MgZrSi [#187] by DFT-PBEsol => resistivity times mean free path, ρλ (mean over directions) 15.81 10⁻¹⁶ Ω m², resistivity times mean free path, ρλ (in the basal plane) 31.02 10⁻¹⁶ Ω m², resistivity times mean free path, ρλ (along c) 7.984 10⁻¹⁶ Ω m², Poisson's ratio (Hill average) 0.303, longitudinal speed of sound in a polycrystal 5.889 km/s, transverse speed of sound in a polycrystal 3.131 km/s
MoTa5 [#164] by DFT-r2SCAN => density of states within about 0.2 eV of the Fermi level 1.087 states/eV per atom, Drude plasma energy (mean over directions) 6.357 eV, Drude plasma energy (in the basal plane) 6.485 eV, Drude plasma energy (along c) 6.095 eV, resistivity times mean free path, ρλ (mean over directions) 6.721 10⁻¹⁶ Ω m², resistivity times mean free path, ρλ (in the basal plane) 6.335 10⁻¹⁶ Ω m²
Zn4HgSeTe4 [#8], +0.75% biaxial strain in the (001) plane by PET-OMAD-S (machine-learned potential) => energy relative to the unstrained cell 0.621 meV/atom, mean in-plane stress, positive in tension 0.454 GPa
In4AgNi [#123] by BLYP => lowest optical phonon at the zone centre (negative if imaginary) 47.99 cm⁻¹
PtPdF6 [#148] by DFT-r2SCAN => volume 13.2 Å³/atom; vs experiment: volume = 13.11 Å³/atom (diffraction)
Pb2Tl2S3 [#12] by PET-MAD-S 1.6 (machine-learned potential) => formation energy -0.60 eV/atom
Rh2MnSb [#225], on the lattice of MnCo2Sb by PBEsol+DMFT => largest lasting moment of a d shell in the paramagnet 3.676 μB, largest instantaneous moment of a d shell 3.801 μB
PtPd2NiV8 [#12] by DFT-r2SCAN => formation energy -0.20 eV/atom